Simulation summary

| Formula | Space group | Case | lab value | Functional | Remark | Result |
|---|---|---|---|---|---|---|
| monoclinic rubidium manganese telluride RbMn2Te4 | P2/m, monoclinic | - | - | r²SCAN+DMFT at 600 K with a fixed double counting, paramagnetic, with an assumed rate for phonons | sensitive to the assumed scattering | Seebeck coefficient at 600 K by DMFT 8.9 μV/K |
| AlTi3N2 MAX phase | - | double counting: following, bands: r2scan, kelvin: 600, wavelength: 5000 | - | r²SCAN+DMFT at 600 K with no U on the anions | - | paramagnet's gap in DMFT's optics 0.0 eV; reflectance at 5000 nm by DMFT 80 %; absorption coefficient at 5000 nm by DMFT 21.9 per μm; weight of the conductivity under 0.5 eV by DMFT, as a share of the bands' 97 %; solar absorptance of a flat surface by DMFT 41.2 %; daylight transmittance of a metal's 10 nm film by DMFT 24 % |
| tetragonal potassium nickel fluoride K3Ni2F7 | I4/mmm, tetragonal | - | - | r²SCAN+U | - | bulk modulus 64 GPa |
| HfTi2N4 | Cmcm | - | - | r2SCAN | - | free path beyond which half of the heat is carried at 300 K by the Boltzmann equation in r2SCAN 9.1 nm; share of the heat-carrying phonons' scattering that is by four-phonon collisions at 300 K by the Boltzmann equation in r2SCAN 18.7 %; rise in the lattice thermal conductivity in r2SCAN at 300 K with one isotope of each element 0.5 % |
| (11-22) hexagonal Ti-Zn-Ga compound Ti5ZnGa3 surface | P63/mcm, hexagonal | - | - | r2SCAN | - | work function 4.2 eV |
| tetragonal Mn-Pd compound Mn3Pd | P-4m2, tetragonal | - | - | r2SCAN | - | density 7.61 g/cm³; energy above competing phases 4 meV/atom; cohesive energy 3.71 eV/atom; states at Fermi level 0.58 per eV per atom |
| rhombohedral mercury cadmium telluride HgCd4Te5 | R3m, rhombohedral | - | - | r2SCAN | - | lattice thermal conductivity in its best direction at 300 K by the Boltzmann equation in r2SCAN 1.66 W/(m K) |
| rhombohedral Th-Fe compound Th2Fe17 | R-3m, rhombohedral | - | - | r²SCAN+DMFT at 600 K with a fixed double counting, paramagnetic, from the conductivity under 0.5 eV | - | plasma energy of the conductivity under 0.5 eV by DMFT 4.67 eV |
| triclinic CaMg4O2(AsO4)2 | P-1, triclinic | non-spin-polarized | - | r²SCAN+U | - | bulk modulus 62 GPa |
| (010) M-type GdTaO4 surface | - | - | - | r2SCAN | - | surface energy 0.8 J/m² |
| tetragonal Y-Au-Al compound YAu8Al4 | I4/mmm, tetragonal | - | - | G₀W₀@r²SCAN | - | lifetime of electrons at 2 eV by G0W0 12.2 fs; inelastic mean free path of electrons at 2 eV by G0W0 6.2 nm; inelastic mean free path of electrons at 5 eV by G0W0 1.8 nm; lifetime of holes at 2 eV by G0W0 10.1 fs; inelastic mean free path of holes at 2 eV by G0W0 6.7 nm |
| Ti3Pd4Zn4 | C2/m | - | - | r2SCAN | - | net magnetic moment 0.0 μB per atom |
| orthorhombic La-Ni-Cd compound LaNiCd | Cmcm, orthorhombic | - | - | r2SCAN | - | net magnetic moment 0.0 μB per atom |
| cubic Mg-Ga compound Mg7Ga | Fm-3m, cubic | - | - | r2SCAN | - | shear modulus 21 GPa; Young's modulus 54 GPa |
| cubic Ti(CO3)2 | Pa-3, cubic | temperature: 300 | - | r2SCAN | - | lattice thermal conductivity along c at 300 K by the Boltzmann equation in r2SCAN 1.38 W/(m K) |
| Ag2CdSiTe2Se2 | C2 | - | - | r²SCAN+rVV10 | - | volume 28 Å³ per atom |
| orthorhombic Ti4CN3 | Cmmm, orthorhombic | - | - | r2SCAN | - | net magnetic moment 0.0 μB per atom |
| tetragonal copper gallium chloride CuGaCl4 | P-42c, tetragonal | - | - | DD-r²SCANH with spin-orbit coupling | - | calculated band gap 5.3 eV |
| (310) cubic titanium aluminum oxide Ti3Al2O surface | P4132, cubic | - | - | r2SCAN | - | surface energy 2.0 J/m² |
| LaInO | P4/nmm | (100) surface | - | r2SCAN | - | work function 2.4 eV |
| AlB2-type MnB2 | - | - | formation enthalpy = -63.3 kJ/mol (298 K, solution calorimetry) | r2SCAN | - | formation energy -0.3 eV per atom |
| (10-1) monoclinic Ce3GeTe2 surface | C2/m, monoclinic | - | - | r2SCAN | - | work function 3.0 eV |
| Ca2CdAs2 | Cmc21 | - | band gap = 1.0 eV (UV/vis absorption) | evGW0 | - | calculated band gap 1.9 eV |
| monoclinic magnesium cadmium selenide Mg2CdSe3 | Cc, monoclinic | - | - | AMSET without the carriers' screening of phonons (r²SCAN's bands fitted to HSE06's, with spin-orbit coupling) | - | mobility of holes at 900 K by AMSET 3 cm²/(V s); peak power factor with holes at 900 K by AMSET 5.9 μW/(cm K²); Seebeck coefficient with 10¹⁹ holes per cm³ at 900 K by AMSET 520 μV/K; peak figure of merit with holes at 900 K for an assumed lattice 0.43; mobility of holes at 900 K by AMSET along the second-best axis 3 cm²/(V s); rate at which polar phonons scatter holes in the pure crystal at 900 K 425.7 per ps |